First-principles data

| Compound | Space group | System | Theory | Remark | Result | experimental value |
|---|---|---|---|---|---|---|
| intermetallic RhNiTi₂Al₄ | Imm2 | - | SevenNet-0 (machine-learned potential) | doubtful: it relaxed to a cell whose proportions differ from the given one's by over 8% | bulk modulus 142 GPa | - |
| intermetallic VFeIrNi | Pmmm | under biaxial strain of -1% in the (001) plane | GGA-PBEsol | doubtful | longest distance from V to its first shell of neighbours 2.578 Å; strain normal to the (001) plane 0.908 % | - |
| Heusler Co2MnGa | Fm-3m | +2.4% biaxial strain in the (001) plane | PBEsol+DMFT | - | calculated band gap 0.00 eV | unstrained Co2MnGa (L2_1 full Heusler, Fm-3m): band gap 0 eV (metallic, no gap) |
| ordered KIn₀.₅Ga₀.₅Te₂ | I4̄ | 100% unlike-species pairs, I4̄ ordering | MS-PBEl | - | calculated band gap 1.68 eV | - |
| ordered ZnSn₀.₅Ge₀.₅O₃ | R3 | - | r²SCAN | - | electron effective mass 0.23 electron masses | - |
| Ag₂VPO₆ | C2/m | - | HSE | - | volume 12.6 Å³ per atom | volume 12.33 Å³/atom (diffraction) |
| MnCo7 | Fm-3m | +2% biaxial strain in the (001) plane | MGGAC | - | density of states within about 0.2 eV of the Fermi level 0.553 states/eV per atom; spin polarisation near the Fermi level -52.95 %; largest spin moment on one atom 3.402 μB | - |
| Mg2YSbO6 | R3 | on the lattice of Mg2YBiO6 | GGA-PBEsol | - | hole mass (harmonic mean over directions) 3.224 m_e | - |
| C₆H₆N₂O₂ | Pna2₁ | at p = 2 GPa | HSE06+D3 | - | longest distance from N to its first shell of neighbours 1.347 Å; change in volume -9.446 % | - |
| In₂Al₂NAs₃ | P4̄m2 | - | DFT-LDA | - | calculated band gap 0.00 eV | - |
| intermetallic Ca₂PtAu | Amm2 | uniaxial [100] strain of +1.2% | GGA-PBEsol | - | lowest optical phonon at the zone centre (negative if imaginary) 67.80 cm⁻¹ | - |
| LuCuO₃ (lutetium copper oxide) | Pbcm | shear strain of +0.75% between the [010] and [001] directions | r²SCAN | - | mean distance to the nearest neighbour 1.907 Å; shortest distance from Lu to its first shell of neighbours 2.250 Å; longest distance from Lu to its first shell of neighbours 2.456 Å | - |
| elpasolite cesium sodium scandium chloride | - | - | GGA-PBEsol | - | volume 28.3 Å³ per atom | - |
| GaAl₅P₄As₂ | Cm | under biaxial strain of -2% in the (001) plane | PET-OMAD-S+D3(BJ) (machine-learned potential) | - | volume 20.2 Å³ per atom | - |
| Pd4InSn2Sb | Pmm2 | - | r²SCAN | - | elastic Debye temperature 209.1 K | - |
| CaGe₂ (calcium digermanide) | P4₂/mnm | - | PET-OMat-S (machine-learned potential) | - | formation energy 0.06 eV per atom | - |
| WRu5 | P-62m | - | GGA-PBEsol | - | density of states within about 0.2 eV of the Fermi level 0.755 states/eV per atom | - |
| TiSi2-type titanium digermanide | - | +3% strain along [100], no Poisson relaxation | HSE | - | density of states within about 0.2 eV of the Fermi level 0.279 states/eV per atom; energy relative to the unstrained cell 9.842 meV/atom; uniaxial stress, positive in tension 6.500 GPa | - |
| Ag₂CdSiS₂Se₂ | C2 | under biaxial strain of +1.6% in the (001) plane | GGA-PBEsol | - | onset of strong absorption (10 per μm) 2.247 eV; reflectance at 589 nm 27.52 %; refractive index at 589 nm 3.156; extinction coefficient at 589 nm 0.381; refractive index at 193 nm 2.135; extinction coefficient at 193 nm 1.816 | - |
| Zr6RuIn2 | P-62m | - | SevenNet-l3i5 (machine-learned potential) | - | elastic constant C44 23.08 GPa; Poisson's ratio (Hill average) 0.437; longitudinal speed of sound in a polycrystal 3.861 km/s; transverse speed of sound in a polycrystal 1.290 km/s; elastic Debye temperature 155.4 K | - |
| C₂₀H₈S₂ | P2₁/c | at p = 2 GPa | rVV10 | - | volume 9.6 Å³ per atom | C20H8S2 (P21/c) at ambient pressure: volume 10.75 Å³/atom (173 K, diffraction) |
| intermetallic PdAu₄ | Immm | - | rVV10 | doubtful: it includes the strain energy of another functional's geometry | formation energy -0.02 eV per atom | - |
| V2Co | I4/mcm | - | SevenNet-0 (machine-learned potential) | - | shear modulus (Hill average) 43.82 GPa; Young's modulus (Hill average) 122.7 GPa; elastic constant C11 231.0 GPa; elastic constant C12 187.8 GPa; elastic constant C13 175.8 GPa; elastic constant C33 305.4 GPa | - |
| TiNb2Al | P42/mmc | - | PBEsol+SOC | - | density of states within about 0.2 eV of the Fermi level 1.351 states/eV per atom | - |